B2 AuMg by AM05 → cell volume per atom 17.4 Å³ per atom [measured: volume 17.48 Å³/atom (diffraction)]
TiP-type ZrAs [P6_3/mmc], +3.6% equibiaxial strain in (0001) by MACE-MPA-0 (machine-learned potential) → cell volume per atom 21.4 Å³ per atom [measured: unstrained ZrAs (P63/mmc): volume 20.16 Å³/atom (diffraction)]
C54 TiSi2 [Fddd], at 12 GPa by LDA → cell volume per atom 12.6 Å³ per atom [measured: TiSi2 (Fddd) at ambient pressure: volume 14.14 Å³/atom (diffraction)]
CrW3 [Fm-3m] by PET-OMAD-S (machine-learned potential) → cell volume per atom 14.7 Å³ per atom
Na4HF3 [Pm-3m] by GGA-PBE → cell volume per atom 13.3 Å³ per atom
alpha-Ta, at p = 4.5 GPa by MACE-MPA-0 (machine-learned potential) → cell volume per atom 17.9 Å³ per atom [measured: Ta (Im-3m) at ambient pressure: volume 18.01 Å³/atom (diffraction)]
CdTe, -0.5% equibiaxial strain in (110) by PET-OMAD-S (machine-learned potential) → cell volume per atom 34.1 Å³ per atom [measured: unstrained CdTe (F-43m): volume 34.01 Å³/atom (diffraction)]
antiperovskite Sr3NSb [Pm-3m] by GGA-PBEsol → cell volume per atom 27.0 Å³ per atom